DFT results

According to r2SCAN+rVV10, Pd2LiSn (Fm-3m) has a volume per atom of 15.4 A^3/atom. Experiment gives Pd2LiSn (Fm-3m) a volume of 15.36 Å³/atom (diffraction).
At the DFT-r2SCAN level, monoclinic InCsS2 (C2/c) shows a volume per atom of 35.4 A^3/atom.